Within HSE06 hybrid DFT, baryte (BaO₄S) is found to have a volume of 15 Å³ per atom. As measured, it has a volume of 14.46 Å³/atom (diffraction).